Computed values

Compound & Space group & Case & Method & Volume [Å³/atom] & measured \\
\hline
PdCo$_{3}$Si$_{4}$ & Pm & - & PET-OMat-S (machine-learned potential) & 13 & - \\
KMgLaN$_{2}$ & P$\bar{4}$m2 & at 3 GPa & PET-OMAD-S (machine-learned potential) & 22 & - \\
ordered Hf$_{0.75}$Ti$_{0.25}$O$_{2}$ & Amm2 & - & PBEsol & 11 & - \\
Cs2HfCl6 & Fm-3m & - & r²SCAN & 32 & - \\
Fe$_{2}$CuNi & P3m1 & - & MACE-MPA-0 (machine-learned potential) & 12 & - \\
BaCaTi2O6 & Fm-3m & +0.75% biaxial strain in the (111) plane & r2SCAN+SOC & 12 & - \\
zinc-blende CdSe & - & -1% uniaxial strain along [110] & rVV10 & 30 & unstrained CdSe (P63mc): volume 28.05 Å³/atom (diffraction) \\
hcp Cu & - & -1.2% biaxial strain in the (11-20) plane & ADP (force field) & 12 & unstrained Cu (Fm-3m): volume 11.81 Å³/atom (diffraction) \\
ordered SnS$_{0.5}$Se$_{0.5}$ & Amm2 & at 1 GPa & LDA & 24 & - \\
CaAl$_{2}$ & I4/mmm & - & PBEsol & 22 & CaAl2 (Fd-3m): volume 21.49 Å³/atom (diffraction) \\
Rb2HgF4 & I4/mmm & - & LDA & 19 & - \\
Sc$_{4}$O$_{3}$S$_{3}$ & P2/m & at 12 GPa & SevenNet-0 (machine-learned potential) & 14 & - \\
MgGeO2 & C2/m & - & rev-vdW-DF2 & 12 & - \\
Ni3GaC & Pm-3m & - & PBEsol & 10 & - \\
SnSi$_{2}$CGe$_{2}$ & P3m1 & - & PBEsol & 19 & - \\
ordered PbSe$_{0.2}$Te$_{0.8}$ & I4/mmm & - & PET-OMat-S (machine-learned potential) & 34 & - \\